First-principles data

## Ge2Ga2Te5 [Cm]
r²SCAN results
density of states within about 0.2 eV of the Fermi level: 0.266 states/eV per atom

## B1 SrTe, [001] axis strained uniaxially by -1.2%
GGA-PBE results
energy relative to the unstrained cell: 1.359 meV/atom
uniaxial stress, positive in tension: -0.937 GPa

## sidorenkite (CMnNa3O7P), [001] axis strained uniaxially by -2%
GGA-PBEsol results
remark: doubtful
hole mass (harmonic mean over directions): 1.969 m_e

## ordered Zn0.75Hg0.25Te [P-43m], under 2 GPa
SevenNet-0 (machine-learned potential) results
volume: 29.9 Å³ per atom

## wurtzite AlSb, [0001] axis strained uniaxially by -1.5%
HSE06@PBE results
calculated smallest direct gap: 1.468 eV
expt.: unstrained AlSb (F-43m): smallest direct gap = 2.2 eV

## Co4GeMn4Si3 [Pm]
GGA-PBE results
volume: 12.2 Å³ per atom

## MgMnTe2 [P3m1]
GGA-PBEsol results
remark: not the ground state
net magnetic moment: 1.25 μB per atom

## NiPtRu2 [P4/mmm], in the unit cell of Fe2PtNi
GGA-PBEsol results
net magnetic moment: 0.00 μB per atom

## L12 FePd3
GGA-PBE results
elastic constant C12: 142.0 GPa
elastic constant C44: 92.14 GPa
largest spin moment on one atom: 3.250 μB
Poisson's ratio (Hill average): 0.325
longitudinal speed of sound in a polycrystal: 4.954 km/s
transverse speed of sound in a polycrystal: 2.521 km/s
expt.: C44 = 90 GPa (L12 ordered (Cu3Au type), 80 K), ordered moment = 2.73 μB (ordered AuCu3 type, for Fe)

## NbSi3V4 [I4/mcm]
rVV10 results
density of states within about 0.4 eV of the Fermi level: 0.761 states/eV per atom

## O5SnW [I4mm], under 12 GPa
GGA-PBE results
remark: doubtful
hole mass (harmonic mean over directions): 1.548 m_e

## Al3Ga2In3N8 [Pm]
MACE-MPA-0 (machine-learned potential) results
formation energy: -0.61 eV per atom

## paraelectric LiNbO3 [R-3c]
MACE-MPA-0+D3(BJ) (machine-learned potential) results
volume: 10.9 Å³ per atom
expt.: volume = 10.29 Å³/atom (diffraction)

## MgZnF4 [Cmmm], -2.25% biaxial strain in the (001) plane
r²SCAN results
calculated band gap: 5.74 eV

## AlCr2NbSe6 [R3], +1.5% equibiaxial strain in (0001), other strain components zero
r²SCAN results
density of states within about 0.2 eV of the Fermi level: 0.255 states/eV per atom
spin polarisation near the Fermi level: -95.36 %
largest spin moment on one atom: 2.943 μB

## Ba2CeO6Zr [P4/mmm]
SevenNet-0 (machine-learned potential) results
volume: 16.6 Å³ per atom